- AgBi5Te8 (space group F-43m): r2SCAN+rVV10 volume 37.5 Å³ per atom
- WMnRh2 (space group I4/mmm): r2SCAN volume 14.1 Å³ per atom
- CuAgGa4 (space group P4/mmm): r2SCAN volume 17.5 Å³ per atom
- Sc4IrCu2In (space group R-3m): r2SCAN volume 18.3 Å³ per atom
- InTiNbO6 (space group P-31c): r2SCAN volume 11.6 Å³ per atom
- CaYNi10 (space group Pmmm): r2SCAN volume 13.3 Å³ per atom
- BaAu (space group Fm-3m): r2SCAN volume 36.8 Å³ per atom; vs experiment: BaAu (Pnma): volume = 32.83 Å³/atom (diffraction)
- IrSeBr (space group P3m1): r2SCAN+rVV10 volume 22.6 Å³ per atom
- Pd5SbSe (space group P4/mmm): r2SCAN volume 16.9 Å³ per atom
- TaNiIr (space group C2/m): r2SCAN volume 14.3 Å³ per atom
- NbRh3Ga2 (space group P4/mmm): r2SCAN volume 14.2 Å³ per atom
- BaSbTe3 (space group P2_12_12_1): r2SCAN+rVV10 volume 35.5 Å³ per atom; vs experiment: volume = 35.51 Å³/atom (diffraction)
- AgAlSbS4 (space group Imma): r2SCAN volume 21.1 Å³ per atom
- CaPdSn (space group Pnma): r2SCAN volume 22.7 Å³ per atom
- Sr6RhZn2 (space group P2_1/c): r2SCAN volume 39.1 Å³ per atom
- Ra2AmB6O12 (space group R-3): r2SCAN volume 13.8 Å³ per atom